Calculated properties

- Sc2AlInN4 (Imma), at 9 GPa: PET-OMat-S (machine-learned potential) V/N 10.8 Å³ per atom
- As3Ga6PSb2 (Cm, #8): PBEsol density ρ 6.281 g cm⁻³, nearest-neighbor distance averaged over all atoms 2.562 Å, cell parameter a 5.581 Å, lattice parameter b 5.326 Å, lattice constant c 16.33 Å, angle β between the conventional lattice vectors a and c 91.68 °
- Ge3SiSn2 (P3m1, #156): r2SCAN V/N 26.2 Å³ per atom
- FeNiO6Sc2 (R3, #146): RPBE net spin moment 0.20 μB/atom
- ordered Cd0.5Zn0.5S (Ima2, #46), (100) biaxial strain, ε∥ = -4.5%, ε⊥ = 0: Stillinger-Weber (force field) strain energy 56.39 meV per atom, half-trace of the in-plane stress tensor (compression negative) -10.11 GPa
- L12 Fe3Ge: WC V/N 11.7 Å³ per atom [observed: Fe3Ge (P63/mmc): volume = 12.21 Å³/atom (diffraction)]
- portlandite CaH2O2, (0001)-plane biaxial strain: -1.5%: rSCAN reciprocal of the direction-averaged inverse hole effective mass 1.295 m₀
- ordered Mg0.5Cd0.5Se (R3m, #160): RPBE (remark: without LO-TO splitting) highest-frequency Γ mode without LO–TO splitting 267 cm-1
- ordered Ba0.5Ca0.5NbO3 (P4/mmm, #123), under uniaxial strain of +0.75% in the [100] direction: PBEsol V/N 13.1 Å³ per atom
- Al4N3P (Pm, #6), (001)-plane biaxial strain: +1.5%: PBE cell parameter a 5.407 Å, lattice parameter b 3.349 Å, lattice constant c 5.732 Å, density ρ 2.894 g cm⁻³, nearest-neighbor distance averaged over all atoms 1.972 Å, shortest N–X distance (X in the first shell) 1.877 Å
- InNaO (P4/mmm, #123): MACE-MPA-0 (machine-learned potential) B0 61 GPa
- double perovskite AgCs2F6In (Fm-3m, #225), under uniaxial strain of +1.5% in the [001] direction: GLLB-SC electron band mass 0.50 m₀
- Bi4Sb2Te5Se (P3m1): PBE+D3(BJ) cell parameter a 4.347 Å, lattice constant c 23.49 Å, density ρ 7.758 g cm⁻³, nearest-neighbor distance averaged over all atoms 3.053 Å, shortest Bi–X distance (X in the first shell) 2.990 Å, maximum distance from Bi to its first-shell neighbors 3.250 Å
- KSn3P3 (Pnma), -3.6% uniaxial strain along [010]: PBE (remark: doubtful) strain energy 8.114 meV per atom
- Zn4S3Se (P3m1), +1% biaxial strain in the (0001) plane: PET-OMat-S (machine-learned potential) strain energy 1.751 meV per atom, half-trace of the in-plane stress tensor (compression negative) 1.321 GPa
- ordered SnS0.5Se0.5, nanosheet: WC (remark: doubtful) IP 4.42 eV
- α-BeCl2 (Ibam), +1% biaxial strain in the (100) plane: r2SCAN+D3(BJ) lattice parameter b 9.831 Å, lattice constant c 5.255 Å, density ρ 1.998 g cm⁻³, nearest-neighbor distance averaged over all atoms 2.029 Å, shortest Be–X distance (X in the first shell) 2.029 Å, maximum distance from Be to its first-shell neighbors 2.029 Å [observed: BeCl2 (Ibam): a = 5.285, b = 9.807, c = 5.227 Å (diffraction, on the paper's own axes); unstrained BeCl2 (orthorhombic, Ibam): density = 1.9 g/cm³ (298 K)]
- ordered Si0.5Ge2.5P4 (Pm, #6): PET-OMAD-S (machine-learned potential) heat of formation 0.19 eV atom⁻¹
- rutile O2W (P42/mnm, #136): PBEsol V/N 11.0 Å³ per atom [observed: O2W (P21/c): volume = 11.09 Å³/atom (diffraction)]
- BiCa2PSr (P4/mmm, #123): MACE-MPA-0 (machine-learned potential) heat of formation -0.90 eV atom⁻¹
- GeNbSiTi (Pmm2, #25): PBE near-Fermi-level density of states (DOS, window half-width ≈ 0.2 eV) 0.609 states/eV per atom
- Cs2CuI6Sc (Fm-3m, #225): PBE density ρ 4.730 g cm⁻³, nearest-neighbor distance averaged over all atoms 3.161 Å, cell parameter a 11.68 Å, avg. NN distance at the Sc site (6 neighbors) 2.923 Å
- SiGe (P3m1), +1% uniaxial strain along [0001]: PET-OMAD-S (machine-learned potential) (remark: without LO-TO splitting) highest-frequency Γ mode without LO–TO splitting 471 cm-1 [observed: Si0.5Ge0.5 (diamond-type random alloy, Fd-3m): highest zone-centre phonon = 490 cm⁻¹ (film, 300 K, Raman scattering)]
- Fe3NiN (Pm-3m), at 6 GPa: PBEsol DOS spin polarization near EF -44.50 %, largest local magnetic moment (spin contribution) 1.805 Bohr magnetons